Simulation summary

SCAN gives a 2D slab of SbVC2 (space group R3m, no. 160) (3-layer) (remark: doubtful) an ionization potential of 5.8 eV.
HSE06 hybrid DFT predicts that a 2D slab of Sb4SSe2Te3 (remark: doubtful) has an ionization potential of 5.6 eV.
DFT-LDA predicts that a 2D slab of AlB3N4 has an ionization potential of 5.9 eV.
In experiments on PbTe (Fm-3m), the ionisation energy is 5 eV (sum of gap and electron affinity). DFT-LDA gives the (001) surface plane of altaite (lead telluride) (thickness t = 13.1 Å) an ionization potential of 4.9 eV.
Experimentally, PbS (Fm-3m) has an ionisation energy of 5 eV (photoemission threshold). DFT (PBEsol) gives the (110) surface of galena (PbS) (space group Fm-3m) (12.5 Å film) an ionization potential of 4.6 eV.
PBE+D2 predicts that the zincblende SiGe (110) surface (space group F-43m, no. 216) (3.9 Å thick hydrogen-passivated film) has an ionization potential of 5.0 eV.
HSE06@PBE gives the (10-10) surface of w-BN (space group P63mc) (19.9 Å film) an ionization potential of 7.3 eV.
PBE0@PBE predicts that a (100) thin film of AlGa4P5 (~9 Å thick ({310} of the parent cubic lattice), outermost Ga replaced by B) has an ionization potential of 6.3 eV.
LDA+U predicts that the TiGe2O6 (001) surface (space group C2, no. 5) (thickness t = 5.9 Å) has an ionization potential of 8.1 eV.
SCAN gives the zincblende beryllium sulfide (110) surface (thickness t = 20.7 Å) an ionization potential of 6.8 eV.
DFT (PBE) gives the lutetium niobate (110) surface (space group I41/amd, no. 141) (thickness t = 10.1 Å) an ionization potential of 7.2 eV.
In the lab, SrF2 (Fm-3m) shows an ionisation energy of 10.96 eV (printed as work function, Fermi energy plus half the gap). DFT (PBEsol) predicts that the fluorite-type strontium fluoride (311) surface (thickness t = 5.3 Å) has an ionization potential of 5.8 eV.
optB88-vdW gives the Li2FCl (11-20) surface (space group P3m1, no. 156) (thickness t = 10.7 Å) an ionization potential of 7.4 eV.
In experiments on ZrS2 (P-3m1), the ionisation energy is 6.9 eV (single crystal, (001) face, photoemission threshold). optB88-vdW gives the zirconium disulfide (100) surface (space group Pca21, no. 29) (thickness t = 9.6 Å) an ionization potential of 4.6 eV.
In the lab, the (110) surface of ZnSe (F-43m) shows an ionisation energy of 6.82 eV ((110) face). AM05 gives the cubic zinc selenide (110) surface (thickness t = 12.2 Å) an ionization potential of 5.8 eV.
DFT-LDA predicts that a 2D slab of 2H-WSSe (space group P63mc, no. 186) (2-layer) (remark: doubtful) has an ionization potential of 4.6 eV.
DFT (PBEsol) predicts that the (010) surface of AgAlO2 (space group Pna21) (6.9 Å film) has an ionization potential of 5.9 eV.
DFT (PBEsol) predicts that the SnSiO4 (010) surface (space group Pc, no. 7) (thickness t = 10.7 Å) has an ionization potential of 8.0 eV.
r²SCAN+D3(BJ) predicts that a sheet of Ga2SeS (space group P3m1) (1 layer) (remark: doubtful) has an ionization potential of 6.4 eV.
DFT (PBEsol) predicts that a (11-20) film of AlBAs2 (about 9 Å thick ({110} on the underlying cubic axes)) has an ionization potential of 5.0 eV.
PBE+D3(BJ) gives a sheet of BiSbTe3 (space group C2/m) (2 layers) an ionization potential of 4.8 eV.
PBE+D3(BJ) gives a 2D slab of 1T-SnSSe (2-layer) (remark: doubtful) an ionization potential of 6.3 eV.
DFT-LDA predicts that a 2D slab of Ga2TeSe (space group P63mc, no. 186) (2-layer) (remark: doubtful) has an ionization potential of 5.6 eV.
PBE+D4 gives the Zn2CdS2Se (100) surface (space group Imm2, no. 44) (thickness t = 6.0 Å) an ionization potential of 5.8 eV.